First-principles data

Within DFT-r2SCAN, tetragonal bismuth oxyselenide (I4/mmm) ([100] axis strained uniaxially by +0.5%) is found to have a volume of 18.7 Å³ per atom. When unstrained Bi2O2Se (I4/mmm) is measured, the volume is 18.49 Å³/atom (diffraction). Within r2SCAN+D4, Sb2SSe2 (C2/m) is found to have a volume of 26.3 Å³ per atom. Within DFT-PBEsol, rhombohedral Cr1 F6 Sr1 (R-3) (remark: doubtful: it relaxed to a cell whose proportions differ from the given one's by over 8%) is found to have a volume of 17.2 Å³ per atom. Experimentally, Cr1 F6 Sr1 (R-3m) has a volume of 12.52 Å³/atom (diffraction). tetragonal Cr2 P1 Si1 Y1 (I4mm) was studied in r2SCAN+rVV10 (remark: not the ground state), where its volume equals 16.0 Å³ per atom.